* triclinic CaRhAl11 (P-1, no. 2), point defect v_Al^{0} (next to 8 Al and 2 Rh), 26-atom cell, from the pure elements: PBEsol formation enthalpy 0.42 eV
* NaBa3Ru2O9 (P-3m1), Ca substituting for Ba (site 1 of 2), 1 in 6: HSE06 energy of substitution -0.34 eV
* tetragonal CaZrV2O8(100) (I-4m2, no. 119), 10.5 Å film: LDA+U (remark: doubtful: it includes the strain energy of another functional's geometry) surface energy per unit area 0.69 J/m^2
* hexagonal Zr5Sn4 (P63/mcm, no. 193): r²SCAN a 8.814 angstrom, unit-cell parameter c 5.972 angstrom; vs experiment: a = 8.765 Å (hexagonal Ti5Ga4-like filled Mn5Si3 type (Ti5Si4 type in paper), powder XRD)